Calculated properties

[r²SCAN] Zn₂GeSiN₄ (space group Pm): lattice constant a = 4.425 Å, lattice constant b = 3.088 Å, lattice constant c = 6.433 Å
[r²SCAN] Sc5SeS4 (space group R-3m), Te substituting for Se, 1 in 4: lattice constant a = 3.730 Å, lattice constant c = 45.92 Å, mean distance from the doped site to its 6 nearest neighbours = 2.907 Å, change in volume per atom = 1.370 %
[r2SCAN+D3(BJ)] Zr₃HfS₄Se₄ (space group P3), As_S center (next to 1 Hf and 2 Zr), site fraction 1/12: lattice constant a = 7.424 Å, lattice constant c = 6.006 Å, mean distance from the doped site to its 3 nearest neighbours = 2.637 Å, change in volume per atom = -0.575 %
[r²SCAN] ZnRhY₆ (space group C2/m): lattice constant a = 6.983 Å, lattice constant b = 6.983 Å, lattice constant c = 9.710 Å
[r²SCAN] MgLaZn2In (space group I-4m2): lattice constant a = 4.432 Å, lattice constant c = 11.45 Å, density = 6.037 g/cm³, mean distance to the nearest neighbour = 2.751 Å, shortest distance between two atoms = 2.436 Å
[r²SCAN] Sn₅Ge₇ (space group Cm): lattice constant a = 22.18 Å, lattice constant b = 4.268 Å, lattice constant c = 7.035 Å, β of the conventional cell = 90.07 °
[GGA-PBEsol] MnInScSe₃ (space group Cmcm), Pb_In center, site fraction 1/6 (remark: not the ground state): lattice constant a = 3.873 Å, lattice constant b = 13.47 Å, lattice constant c = 10.34 Å, mean distance from the doped site to its 10 nearest neighbours = 3.246 Å, change in volume per atom = 0.326 %
[r²SCAN] Pb4S3Se (space group P-1): lattice constant a = 4.259 Å, lattice constant b = 9.526 Å, lattice constant c = 11.27 Å
[r²SCAN] Ti₂CaO₄ (space group Cmcm), Mg_Ti center, site fraction 1/12: lattice constant a = 3.066 Å, lattice constant b = 9.714 Å, lattice constant c = 10.02 Å, mean distance from the doped site to its 6 nearest neighbours = 2.074 Å, change in volume per atom = -0.214 %
[r²SCAN] CdMg₃Se₄ (space group P4̄3m), Sb_Se center, site fraction 1/16: lattice constant a = 6.028 Å, mean distance from the doped site to its 4 nearest neighbours = 2.795 Å, change in volume per atom = 1.794 %
[r2SCAN+D3(BJ)] SbTe (space group P3̄m1), Pt_Sb center (site 3 of 3), site fraction 1/18: lattice constant a = 4.252 Å, lattice constant c = 23.83 Å, mean distance from the doped site to its 3 nearest neighbours = 2.695 Å, change in volume per atom = -2.885 %
[r²SCAN] AlGaHgTe₄ (space group I4̄): lattice constant a = 6.213 Å, lattice constant c = 11.93 Å
[GGA-PBEsol] Zn₂Fe (space group I4₁/amd): lattice constant a = 3.703 Å, lattice constant c = 21.80 Å, density = 8.294 g/cm³, mean distance to the nearest neighbour = 2.565 Å, shortest distance between two atoms = 2.545 Å
[r²SCAN] Co₄LaB (space group P6/mmm): lattice constant a = 5.159 Å, lattice constant c = 6.714 Å [measured: a = 5.172 Å (CeCo4B type, 298 K)]
[r²SCAN] Sn₂Zn₂P₃Sb (space group C2): lattice constant a = 12.99 Å, lattice constant b = 5.816 Å, lattice constant c = 5.828 Å
[r2SCAN+D3(BJ)] Zr₂HfSe₂Te₄ (space group P1), I_Te center (site 1 of 4), site fraction 1/16: lattice constant a = 3.918 Å, lattice constant b = 6.635 Å, lattice constant c = 10.35 Å, mean distance from the doped site to its 3 nearest neighbours = 3.013 Å, change in volume per atom = 0.326 %
[r²SCAN] Fe₃B₄ (space group Immm), Ga_B center (9-fold site), site fraction 1/20: lattice constant a = 2.926 Å, lattice constant b = 3.004 Å, lattice constant c = 12.88 Å, mean distance from the doped site to its 2 nearest neighbours = 2.038 Å, change in volume per atom = 4.466 %
[GGA-PBEsol] AlGa₃Sb₄ (space group Amm2): lattice constant a = 4.337 Å, lattice constant b = 8.668 Å, lattice constant c = 12.23 Å
[r²SCAN] AlCoNbLi (space group F4̄3m): lattice constant a = 5.918 Å
[r²SCAN] wurtzite gallium phosphide (space group P6₃mc), Rh_Ga center, site fraction 1/18: lattice constant a = 3.845 Å, lattice constant c = 6.285 Å, mean distance from the doped site to its 4 nearest neighbours = 2.283 Å, change in volume per atom = -0.534 %
[r2SCAN+rVV10] tin(II) telluride (space group Pnma), Al_Sn center, site fraction 1/16: lattice constant a = 12.37 Å, lattice constant b = 4.384 Å, lattice constant c = 4.668 Å, mean distance from the doped site to its 3 nearest neighbours = 2.739 Å, change in volume per atom = -1.957 %
[r²SCAN] alpha-NiMoO4 (space group C2/m): lattice constant a = 9.561 Å, lattice constant b = 8.746 Å, lattice constant c = 7.634 Å, β of the conventional cell = 114.0 ° [measured: a = 9.592, b = 8.755, c = 7.655 Å (powder, X-ray diffraction, on the paper's own axes)]
[r²SCAN] CsNaPH (space group P3m1): lattice constant a = 5.105 Å, lattice constant c = 4.884 Å
[GGA-PBEsol] niggliite (SnPt), Fe_Sn center, site fraction 1/16: lattice constant a = 4.102 Å, lattice constant c = 5.439 Å, mean distance from the doped site to its 6 nearest neighbours = 2.667 Å, change in volume per atom = -1.057 %
[r²SCAN] MgVO2 (space group I41/amd), Sr substituting for Mg, 1 in 8: lattice constant a = 6.131 Å, lattice constant c = 8.597 Å, mean distance from the doped site to its 6 nearest neighbours = 2.300 Å, change in volume per atom = 5.190 %
[r²SCAN] InGeI₃ (space group Cmcm): lattice constant a = 4.391 Å, lattice constant b = 14.84 Å, lattice constant c = 11.38 Å
[r²SCAN] CaLa2CrO6 (space group R-3), Al substituting for Cr, 1 in 4: lattice constant a = 5.780 Å, lattice constant c = 13.54 Å, mean distance from the doped site to its 6 nearest neighbours = 1.925 Å, change in volume per atom = -0.488 %
[r²SCAN] Ru₂Si (space group Pnma): lattice constant a = 5.262 Å, lattice constant b = 4.004 Å, lattice constant c = 7.395 Å
[r2SCAN+rVV10] Mo₂Ta₂S₃Se₅ (space group P3m1): lattice constant a = 3.332 Å, lattice constant c = 25.51 Å
[r²SCAN] Al₃Pd₄La₂Si (space group P4̄m2), Pt_Pd center (site 2 of 3), site fraction 1/16: lattice constant a = 4.385 Å, lattice constant c = 10.06 Å, mean distance from the doped site to its 4 nearest neighbours = 2.504 Å, change in volume per atom = -0.077 %
[r²SCAN] Zr4NbNi5Sn5 (space group R3m), Al substituting for Sn (site 5 of 5), 1 in 15: lattice constant a = 4.292 Å, lattice constant c = 52.63 Å, mean distance from the doped site to its 4 nearest neighbours = 2.590 Å, change in volume per atom = -0.525 %
[r²SCAN] 2H delafossite cuprous aluminate, Pt_Al center, site fraction 1/8: lattice constant a = 2.892 Å, lattice constant c = 11.34 Å, mean distance from the doped site to its 6 nearest neighbours = 2.074 Å, change in volume per atom = 3.760 %